Calculated properties

compound & space group & case & experiment & theory & remark & result \\
\hline
Sc3PtNi2 & P4/mmm & - & - & r²SCAN & - & room-temperature resistivity 10.6 μΩ-cm \\
SnGe3O6 & R3 & under 1.5 GPa pressure & - & r²SCAN+rVV10 & - & average volume per atom 13.6 A^3/atom \\
InBNP & Pmc21 & - & - & LDA & - & DOS within ~0.2 eV of E_F 0.099 states/eV per atom \\
chalcopyrite magnesium silicon arsenide & - & - & - & LDA & doubtful & mean electronic dielectric constant ε_∞ 10.34; isotropically averaged refractive index n(λ → ∞) 3.216 \\
Mg2Ge2P3As & C2 & - & - & HISS & - & computed band gap 2.28 eV \\
InSiS3 & C2/m & - & - & rVV10 & - & average distance between In and its 4 nearest neighbours 2.652 Å \\
BaSr2Tl4O9 & R32 & - & - & MACE-MPA-0+D3(BJ) (machine-learned potential) & - & formation enthalpy -1.65 eV/atom \\
BaO2 & Immm & - & BaO2 (I4/mmm): volume = 16.52 Å³/atom (diffraction) & mBEEF & - & average volume per atom 18.7 A^3/atom \\
HfZr3Pd2 & P4mm & at 2 GPa & - & MS-B86bl & - & computed band gap 0.00 eV \\
ScInAuAl & Pmmm & in the unit cell of ScInGaAl & - & PBEsol & doubtful & average electron speed at the Fermi level 6.679 10⁵ m/s \\
ZnGa2S2Te2 & C2 & - & - & HSE06 & - & θ_D from the mean sound velocity 251.4 K \\
Ga5As4Sb & I-4m2 & - & - & vdW-DF3-opt2 & - & average volume per atom 24.4 A^3/atom \\
titanium monoselenide & P63/mmc & - & - & PBEsol & - & lowest zone-center optical phonon frequency (negative if imaginary) 174.6 cm⁻¹ \\
Co5Pd & P-3m1 & - & - & MVS & - & computed band gap 0.00 eV \\
Rb2ZrCl4Br2 & I4/m & - & - & PET-OMat-S+D3(BJ) (machine-learned potential) & - & formation enthalpy -2.15 eV/atom \\
La2GaSn & Amm2 & - & - & r²SCAN+D3(BJ) & - & DOS within ~0.2 eV of E_F 0.935 states/eV per atom; average electron speed at the Fermi level 2.489 10⁵ m/s \\
TiB3N4 & Pm & - & - & PBEsol & - & lowest zone-center optical phonon frequency (negative if imaginary) 201.9 cm⁻¹ \\
RbNaLi2S2 & P4mm & - & - & PBEsol+SOC & - & electron effective mass 0.34 m_e \\
CsRbK2ZnSb2 & R3m & - & - & HSE06 & - & computed band gap 1.31 eV \\
B2 ruthenium aluminide & - & (110) in-plane biaxial strain of +0.5% & unstrained RuAl (Pm-3m): volume = 13.39 Å³/atom (diffraction) & r²SCAN & - & average volume per atom 13.3 A^3/atom \\
TiWCu & P4/nmm & - & - & HSE06 & - & computed band gap 0.00 eV \\
Sn6SiC & P3m1 & +1.5% biaxial strain in the (0001) plane, other dimensions held & - & r²SCAN & - & lowest zone-center optical phonon frequency (negative if imaginary) 30.18 cm⁻¹ \\
TaIr2Ni & P4/mmm & - & - & HSE06 & - & average volume per atom 13.9 A^3/atom \\
Mg2Zn5S5Te2 & R3m & - & - & r²SCAN & - & ρ_calc 4.086 g/cm^3; ⟨d_NN⟩ 2.418 Å; a 4.025 Å; unit cell dimension c 68.75 Å; ⟨d⟩ from the Mg site to its 4 NNs 2.451 Å \\